Simulation summary

With vdW-DF-cx, we obtain for rhombohedral tin sesquiselenide [R-3m] a mean atomic volume of 25.4 Å³ per atom. Calculations on rhombohedral BiPbAsF2 [R3m] with rev-vdW-DF2 yield a mean atomic volume of 23.2 Å³ per atom. With r²SCAN+rVV10, we obtain for monoclinic Ag2HgP8 (silver mercury phosphide) [P2_1/c] a mean atomic volume of 19.8 Å³ per atom. With r2SCAN, we obtain for orthorhombic BeMgGeB5 [Cmce] a mean atomic volume of 9.9 Å³ per atom. Calculations on tetragonal molybdenum oxide tetrafluoride [I4] with r2SCAN yield a mean atomic volume of 14.3 Å³ per atom. Experimentally, MoOF4 (P21/c) has a volume of 15.25 Å³/atom (diffraction). Calculations on hexagonal ScTa3O6 (scandium tantalum oxide) [P6_3/mcm] with r2SCAN yield a mean atomic volume of 11.8 Å³ per atom. With HSE06+D3, we obtain for Cu4Ge2HI4Br [P-3m1] a mean atomic volume of 24.4 Å³ per atom. With r²SCAN+rVV10, we obtain for cubic Na-Li-Tl-Bi compound NaLiTlBi [F-43m] a mean atomic volume of 24.9 Å³ per atom. With HSE06, we obtain for orthorhombic NbSbO5 [Cmcm] a mean atomic volume of 13.6 Å³ per atom. With r2SCAN, we obtain for monoclinic Ni-Rh compound Ni3Rh8 [C2/m] a mean atomic volume of 13.1 Å³ per atom. Calculations on hexagonal CaIn2P2 (calcium indium phosphide) [P6_3/mmc] with r²SCAN+rVV10 yield a mean atomic volume of 24.5 Å³ per atom. Experiment gives CaIn2P2 (P63/mmc) a volume of 24.39 Å³/atom (90 K, diffraction). Calculations on hexagonal La3AlCrS7 (lanthanum aluminum chromium sulfide) [P6_3] with r2SCAN yield a mean atomic volume of 22.9 Å³ per atom.